DFT results

| Crystal | Space group | Case | Theory | Average volume per atom [Å^3/atom] | lab value |
|---|---|---|---|---|---|
| cubic rubidium fluosilicate | Fm-3m, no. 225 | - | WC | 15.5 | - |
| trigonal AuLaSb2Zn | P3m1, no. 156 | - | r2SCAN | 27.9 | - |
| tetragonal Ag2Ba2F2SeTe | P4mm, no. 99 | biaxial ε∥ = +3%, (100) plane | PBEsol+D3(BJ) | 22.5 | - |
| tetragonal Nb4NiRu5Ti2 | I4/mmm, no. 139 | - | PET-OMat-S (machine-learned potential) | 15.4 | - |
| rhombohedral N3TaTi2 | R32, no. 155 | - | PET-OMat-S (machine-learned potential) | 10.2 | - |
| rhombohedral ordered Sn0.4Ge0.2Si0.4 | R-3m, no. 166 | biaxial ε∥ = +1.6%, (0001) plane | r2SCAN | 26.9 | - |
| tetragonal Al2Mo2Ti | P4/mbm, no. 127 | - | PBEsol | 15.2 | - |
| monoclinic Hf2ReS4Se4Ta | C2/m, no. 12 | - | r2SCAN+D3(BJ) | 21.4 | - |
| monoclinic silicon dioxide | C2, no. 5 | - | Tersoff (force field) | 18.7 | SiO2 (P3221): volume 12.54 Å³/atom (diffraction) |
| hexagonal Br2HLu | P63/mmc, no. 194 | - | HSE06+D3(BJ) | 20.2 | - |
| rhombohedral PdSnTe2 | R-3m, no. 166 | - | r2SCAN | 25.5 | - |
| rhombohedral ordered Cd0.75Zn0.25Te | R3m, no. 160 | - | r2SCAN | 33.5 | - |